Calculated properties

Task: estimate the r²SCAN result for triclinic Ba3SrGa3Al3O12Te (P1, no. 1).
Answer: formation energy per atom -2.8 eV/atom

Q: What does r2SCAN+U give for orthorhombic SrCu2O3 (Cmmm, no. 65)?
A: The formation energy per atom is -1.6 eV/atom.

Task: estimate the r2SCAN+U result for TiV2O7 (P21/c).
Answer: formation energy per atom -2.6 eV/atom

Task: estimate the r²SCAN result for triclinic HfSn(BO3)2 (P-1, no. 2).
Answer: formation energy per atom -2.7 eV/atom

Q: What does r²SCAN give for MgPd (P4/mmm)?
A: The formation energy per atom is -0.7 eV/atom.

Q: What does r²SCAN give for hexagonal Hf2GaC (P63/mmc, no. 194)?
A: The formation energy per atom is -0.9 eV/atom.

Q: What does r2SCAN+U give for LiZnInWO6 (R3) (no spin)?
A: The formation energy per atom is -2.1 eV/atom.

Q: What does r2SCAN+rVV10 give for tetragonal CdHfN2 (I-42d, no. 122)?
A: The formation energy per atom is -1.0 eV/atom.

Task: estimate the r2SCAN+rVV10 result for trigonal BeGe4Te5 (P3m1, no. 156).
Answer: formation energy per atom -0.1 eV/atom

Task: estimate the r²SCAN result for zinc-blende ZnPo.
Answer: formation energy per atom -0.3 eV/atom

Task: estimate the r²SCAN result for monoclinic Ni4BeSi (C2/m, no. 12).
Answer: formation energy per atom -0.4 eV/atom

Task: estimate the HSE06 result for Cs8Pb7CdO12 (R3).
Answer: formation energy per atom -1.2 eV/atom

Task: estimate the r²SCAN result for monoclinic Cu7MgGe8O24 (P2/m, no. 10).
Answer: formation energy per atom -1.5 eV/atom

Task: estimate the r²SCAN result for hexagonal HoScB4 (P6/mmm, no. 191).
Answer: formation energy per atom -0.8 eV/atom

Q: What does r²SCAN give for B2 TiFe?
A: The formation energy per atom is -0.2 eV/atom.
Experimentally, it has a formation enthalpy of -45 kJ/mol (298 K, solution calorimetry in liquid Al).

Task: estimate the r²SCAN result for LaNbO4 (Cmc21).
Answer: formation energy per atom -3.4 eV/atom

Q: What does HSE06 give for rhombohedral MnFeTi2O6 (R3, no. 146)?
A: The formation energy per atom is -2.6 eV/atom.

Q: What does r2SCAN+rVV10 give for trigonal Ge6W8Mo3As6Te5Se2S15 (P3, no. 143)?
A: The formation energy per atom is -0.5 eV/atom.

Q: What does r2SCAN+rVV10 give for orthorhombic Tl5SrTiVS8 (P21212, no. 18)?
A: The formation energy per atom is -1.0 eV/atom.

Q: What does r2SCAN+rVV10 give for tetragonal BaMgSnBi (P4/nmm, no. 129)?
A: The formation energy per atom is -0.7 eV/atom.

Task: estimate the r²SCAN result for triclinic Mo3AlGe3Si2 (P1, no. 1).
Answer: formation energy per atom -0.3 eV/atom

Q: What does r²SCAN give for orthorhombic HfSbTe (Immm, no. 71)?
A: The formation energy per atom is -0.7 eV/atom.

Q: What does r2SCAN+rVV10 give for hexagonal NaBeP (P-6m2, no. 187)?
A: The formation energy per atom is -0.6 eV/atom.

Q: What does r2SCAN+rVV10 give for orthorhombic PbY3Mn4Te20 (Pmm2, no. 25)?
A: The formation energy per atom is -0.6 eV/atom.

Task: estimate the r²SCAN result for alpha-La2WO6.
Answer: formation energy per atom -3.3 eV/atom
As measured, La2WO6 (phase not stated) has a formation enthalpy of -2807 kJ/mol.

Q: What does r2SCAN+rVV10 give for CdZn2As2 (I41/acd)?
A: The formation energy per atom is -0.2 eV/atom.

Task: estimate the HSE06 result for high-temperature tetragonal NbO(PO4).
Answer: formation energy per atom -2.6 eV/atom

Q: What does r2SCAN+rVV10 give for trigonal Ga2Sb2Te5 (P-3m1, no. 164)?
A: The formation energy per atom is -0.2 eV/atom.

Q: What does r²SCAN give for cubic IrSn2 (Fm-3m, no. 225)?
A: The formation energy per atom is -0.3 eV/atom.

Task: estimate the r2SCAN+U result for tetragonal FeB2O4 (I-42d, no. 122).
Answer: formation energy per atom -2.4 eV/atom

Task: estimate the r²SCAN result for tetragonal LiCuBe6Al (I41md, no. 109).
Answer: formation energy per atom -0.1 eV/atom

Task: estimate the PBEsol result for tetragonal Li2GaNb3O10 (I-4m2, no. 119).
Answer: formation energy per atom -2.4 eV/atom